Calculations on cubic ZnBeSc2 (Fm-3m) with isotropic Eliashberg theory in r2SCAN yield a superconducting temperature by isotropic Eliashberg theory in r2SCAN of 0.2 K. Calculations on BaTa2Nb2O6 (P4/mmm) with isotropic Eliashberg theory in r2SCAN yield a superconducting temperature by isotropic Eliashberg theory in r2SCAN of 0.0 K. With isotropic Eliashberg theory in r2SCAN, we obtain for cubic ZnRu2Nb (Fm-3m) a superconducting temperature by isotropic Eliashberg theory in r2SCAN of 1.2 K. With isotropic Eliashberg theory in r2SCAN, we obtain for tetragonal PtBaSi3 (I4mm) a superconducting temperature by isotropic Eliashberg theory in r2SCAN of 2.2 K. Measurements on it find a superconducting temperature of 2.25 K (on a polycrystal). Calculations on AcAgSn (P63/mmc) with isotropic Eliashberg theory in r2SCAN yield a superconducting temperature by isotropic Eliashberg theory in r2SCAN of 0.0 K. Calculations on perovskite CaPdH3 (Pm-3m) with isotropic Eliashberg theory in r2SCAN yield a superconducting temperature by isotropic Eliashberg theory in r2SCAN of 0.0 K. Calculations on fluorite-type Ga2Pt with isotropic Eliashberg theory in r2SCAN yield a superconducting temperature by isotropic Eliashberg theory in r2SCAN of 2.2 K. When Ga2Pt (Fm-3m) is measured, the superconducting temperature is 1.8 K (CaF2 type). With isotropic Eliashberg theory in r2SCAN, we obtain for tetragonal Cu2Ti2SiP (P4mm) a superconducting temperature by isotropic Eliashberg theory in r2SCAN of 0.0 K. Calculations on monoclinic BeNb2Ge (P2_1/m) with isotropic Eliashberg theory in r2SCAN yield a superconducting temperature by isotropic Eliashberg theory in r2SCAN of 0.0 K. Calculations on ScMgPd (P-62m) with isotropic Eliashberg theory in r2SCAN yield a superconducting temperature by isotropic Eliashberg theory in r2SCAN of 2.1 K. Calculations on TiRuRhIn (P4/nmm) with isotropic Eliashberg theory in r2SCAN yield a superconducting temperature by isotropic Eliashberg theory in r2SCAN of 0.0 K. With isotropic Eliashberg theory in r2SCAN, we obtain for rhombohedral Nb2CN (R-3m) a superconducting temperature by isotropic Eliashberg theory in r2SCAN of 9.1 K. Calculations on tetragonal Al2ZnTi (P4/mmm) with isotropic Eliashberg theory in r2SCAN yield a superconducting temperature by isotropic Eliashberg theory in r2SCAN of 0.0 K. Calculations on tetragonal PtBaRa7 (I4mm) with isotropic Eliashberg theory in r2SCAN yield a superconducting temperature by isotropic Eliashberg theory in r2SCAN of 0.0 K. With isotropic Eliashberg theory in r2SCAN, we obtain for Li2ZnAl (F-43m) a superconducting temperature by isotropic Eliashberg theory in r2SCAN of 0.0 K. With isotropic Eliashberg theory in r2SCAN, we obtain for B2 RuTi a superconducting temperature by isotropic Eliashberg theory in r2SCAN of 0.0 K. When it is measured, the superconducting temperature is 1.07 K (B2).